crystal; symmetry; case; functional; remark; result; lab value
C2 Hf3 N5 Ti4; R3m, rhombohedral; zirconium atom occupying a hafnium lattice site (site 2 of 3), 16.7% Zr-doped; r2SCAN+SOC; -; mean density of states in a window of roughly ±0.4 eV centred on EF 0.330 states/eV per atom; -
Ge4 Ni3; C2/m, monoclinic; -; HISS; -; calculated Eg 0.00 eV; -
ordered Zr0.25Ti0.75Sb0.5P0.5; P3m1, trigonal; -; r2SCAN meta-GGA; -; "a-axis length 3.695 Å; unit-cell parameter c 12.74 Å"; -
WMo4S10; Cm; sheet, 1 layer; HSE06+D3(BJ); -; calculated min. direct gap 2.170 eV; Mo0.8W0.2S2 (alloy, P63/mmc): optical gap = 1.82 eV (monolayer, PL emission energy, photoluminescence)
Ca1 Na1 O4 V1; Cmcm, orthorhombic; niobium atom occupying a vanadium lattice site, substituted fraction x = 1/4; HSE06 hybrid DFT; -; "calculated widest band gap in the vicinity of the Fermi level 5.502 eV; calculated energy gap between occupied and unoccupied states 5.502 eV"; -
Fe1 Nb2 Pt1 Sn2; I-42d, tetragonal; -; WC; -; E_form -0.43 eV/atom; -
Al3 Ni1; Pmmm, orthorhombic; neutral nickel antisite on the aluminum site (next to 10 Al and 2 Ni), 32-atom supercell, Ni-rich conditions; DFT-LDA; doubtful: it includes the strain energy of another functional's geometry; defect formation enthalpy ΔHf -1.50 eV; -
hexagonal Na3P; -; -; DFT (PBEsol); -; volume per atom 23.0 Å³/atom; volume = 23.32 Å³/atom (165 K, diffraction)
Au1 Ge1 Na1; Imm2, orthorhombic; neutral missing sodium atom (site 2 of 2), relative to the pure elements, supercell of 24 atoms; DFT (PBEsol); -; defect formation enthalpy ΔHf 1.72 eV; -
Cs2Ga2As2O; C2/m; (110) surface, 11.4 Å film; DFT (PBEsol); -; γ_surf 0.36 J/m^2; -
Ag3 Rh1 Zn4(110); P4/mmm, tetragonal; slab thickness = 6.5 Å; r2SCAN meta-GGA; doubtful; mean density of states in a window of roughly ±0.2 eV centred on EF 0.305 states/eV per atom; -
Ir1 Ni2 Pt1 Sc2; C2/m, monoclinic; -; DFT-LDA; -; volume per atom 14.5 Å³/atom; -
Al6 Cu7; R-3m, rhombohedral; cobalt atom occupying a copper lattice site (12-fold site), substituted fraction x = 1/28; DFT (PBEsol); doubtful; substitution energy E_sub -0.44 eV; -
Al2 Co1 Cu1 Ir2 Ti2; P-4m2, tetragonal; neutral missing copper atom, supercell size: 32 atoms; DFT (PBEsol); -; "mean density of states in a window of roughly ±0.4 eV centred on EF 0.590 states/eV per atom; spin polarization near the Fermi level 19.70 %; total spin magnetic moment of the cell 4.335 μB; maximum site-projected spin moment 0.999 μB"; -
InAlS2; C2; -; PET-OMat-S (machine-learned potential); doubtful: it relaxed to a cell whose proportions differ from the given one's by over 8%; bulk modulus 8 GPa; -
Pb4CdSTe4; R-3m; -; r2SCAN+rVV10; -; hole effective mass (harmonic mean over directions) 0.250 m_0; -
Bi1 Fe2 O6 Sc1; Amm2, orthorhombic; neutral scandium antisite on the iron site, supercell size: 30 atoms; r2SCAN+rVV10; not the ground state; "total spin magnetic moment of the cell 25 μB; maximum site-projected spin moment 3.821 μB"; -
Hf1 Ni2 Si3 Ti2; Pm, monoclinic; neutral nickel antisite on the titanium site (9-fold site), supercell size: 32 atoms; r2SCAN meta-GGA; -; mean density of states in a window of roughly ±0.4 eV centred on EF 0.733 states/eV per atom; -
BiAs2S4; P1; Te substituting for As (site 4 of 4), 1 in 8; rev-vdW-DF2; doubtful: it includes the strain energy of another functional's geometry; substitution energy E_sub 0.77 eV; -
Au2 Ni1 Sc3; P-3m1, trigonal; -; DFT (PBEsol); without LO-TO splitting; highest phonon wavenumber at q = 0 (without LO–TO splitting) 241 cm⁻¹; -
MgSiO3 post-perovskite; Cmcm, orthorhombic; nickel atom occupying a magnesium lattice site, substituted fraction x = 1/10; DFT-LDA; -; "total spin magnetic moment of the cell 2 μB; maximum site-projected spin moment 1.476 μB"; -
Mg2LaAu4Zn; R-3m; (11-20) surface, 6.8 Å film; PET-OMAD-S (machine-learned potential); -; γ_surf 0.88 J/m^2; -
Ag1 Au2; Pnma, orthorhombic; -; DFT (PBEsol); -; mean density of states in a window of roughly ±0.4 eV centred on EF 0.264 states/eV per atom; -
Co1 Cu1 In3; P3m1, trigonal; -; r2SCAN+rVV10; -; mean density of states in a window of roughly ±0.4 eV centred on EF 0.403 states/eV per atom; -
In3 N8 Sc4 Y1; P2/m, monoclinic; neutral missing nitrogen atom (next to 3 In, 2 Sc and 1 Y), relative to the pure elements, supercell of 32 atoms; DFT (PBEsol); -; defect formation enthalpy ΔHf 2.32 eV; -
C3 Hf2 Zr1(100); I4/mmm, tetragonal; slab thickness = 9.8 Å; rMS-RPBEl; doubtful: it includes the strain energy of another functional's geometry; γ_surf 3.45 J/m^2; -
ordered In0.8Ga0.2As0.4Sb0.6(010); Imm2, orthorhombic; slab thickness = 8.9 Å; HSE06 hybrid DFT; -; calculated min. direct gap 0.877 eV; -
La2 Ni3 Si4 Zn1; P-4m2, tetragonal; neutral silicon antisite on the nickel site (4-fold site), relative to the pure elements, supercell of 30 atoms; BEEF-vdW; doubtful: it includes the strain energy of another functional's geometry; defect formation enthalpy ΔHf 0.55 eV; -
Ge1 Ni1 Pd1; P4/nmm, tetragonal; neutral palladium antisite on the nickel site, supercell size: 24 atoms; HSE03; -; mean density of states in a window of roughly ±0.4 eV centred on EF 0.154 states/eV per atom; -
PtPd5Cu6; Cmmm; (010) surface, 6.3 Å film; HSE06 hybrid DFT; doubtful; work function φ 5.02 eV; -
Nb3 W4(10-11); R-3m, rhombohedral; slab thickness = 7.7 Å; DFT (PBEsol); -; mean density of states in a window of roughly ±0.2 eV centred on EF 0.877 states/eV per atom; -
Au4 In1 Sb2 Sn1(100); I4/mmm, tetragonal; slab thickness = 14.1 Å; DFT (PBEsol); -; calculated Eg 0.00 eV; -